Simulation summary

[DFT (PBEsol)] VO₂ in C2/m: volume = 10 Å³/atom; vs experiment: VO2 (P21/c): volume 9.84 Å³/atom (diffraction)
[DFT (r2SCAN)] IrMn₂N in P6̄m2 (remark: doubtful: a missing or small moment may come from starting with too little spin, or none): energy of formation = -0.1 eV/atom
[SG4] (100)-oriented α-YSF surface, film thickness 3.7 Å (remark: doubtful: it includes the strain energy of another functional's geometry): surface energy = 0.5 J/m2
[HISS] NiPt₄Sr₂Ge₃ in P4̄m2, Ga_Pt defect (site 2 of 3), 12.5% Ga-doped: density of states within about 0.4 eV of the Fermi level = 0.442 states/eV per atom
[DFT (r2SCAN)] WMo2O8, neutral O vacancy (2-fold site) in a sheet, 33-atom cell: density of states within about 0.4 eV of the Fermi level = 0.258 states/eV per atom
[HSEsol] (010)-oriented ZnCd₂PbSe₄ surface in Cm, film thickness 10.6 Å (remark: doubtful: it includes the strain energy of another functional's geometry): surface energy = 0.2 J/m2
[DFT (r2SCAN)] elpasolite BiNaCs₂F₆, v_Cs[0] defect, pure-element reservoirs, 30-atom supercell: defect formation energy = 5.5 eV
[r2SCAN+rVV10] InLaSr₂Te₄ in P2/m, v_Te[0] defect (next to 1 In, 2 La and 3 Sr), pure-element reservoirs, 32-atom supercell: defect formation energy = 4.4 eV